Calculated properties

Crystal & Symmetry & Functional & Remark & Net moment [μB per atom] & measured \\
\hline
BaCo2Ga2 & I4/mmm & r²SCAN & - & 0.0 & - \\
ThMnNi4 & P-6m2 & r²SCAN & - & 0.8 & - \\
CdZnTe2 & R3m & r2SCAN+D3 & - & 0.0 & - \\
Pt8Cu5Al2 & I4/m & r²SCAN & - & 0.0 & - \\
Sc3IrC4 & Immm & GGA-PBE & - & 0.0 & - \\
Bi2Be2O5 & C2 & r²SCAN & - & 0.0 & - \\
CeSmRh4In2 & R-3m & GGA-PBE & 4f moments left out & 0.0 & - \\
Ra3CeNiO6 & R-3c & r²SCAN & - & 0.0 & - \\
Ag2SO4 & Fddd & LDA & - & 0.0 & - \\
Ba3SiO & Pnma & GGA-PBE & - & 0.0 & - \\
Cs2TlSbF6 & Fm-3m & r²SCAN & - & 0.0 & - \\
Ba9Hf7O21(OH)4 & P1 & HSE & - & 0.0 & - \\
K4PtO4 & C2/m & r²SCAN & - & 0.0 & - \\
Na2HgO2 & Fddd & r²SCAN & - & 0.0 & - \\
SrCu2S2 & Fmmm & r²SCAN & - & 0.0 & - \\
CrSiTe3 & R-3 & r²SCAN & the magnetic order is undecided & 0.6 & saturation moment per atom = 0.572 μB (single crystal, 2 K, SQUID magnetometry) \\
Cu2HgTe2 & P21/c & r²SCAN & - & 0.0 & - \\
tetragonal spinel NiCr2O4 & - & r2SCAN+U & - & 0.1 & net moment = 0.0429 μB/atom \\
HfGeTe4 & Cmc21 & r2SCAN+D4 & - & 0.0 & - \\
FeCo2B3 & Pnma & r²SCAN & the magnetic order is undecided & 0.2 & - \\
CrV2O5 & Cc & r2SCAN+U & - & 0.0 & - \\
MnSeO3 & Pnma & r²SCAN & - & 0.0 & - \\
MgZn3Te4 & Pmn21 & r2SCAN+rVV10 & - & 0.0 & - \\
InCrO3 & R3c & r2SCAN+U & - & 0.6 & - \\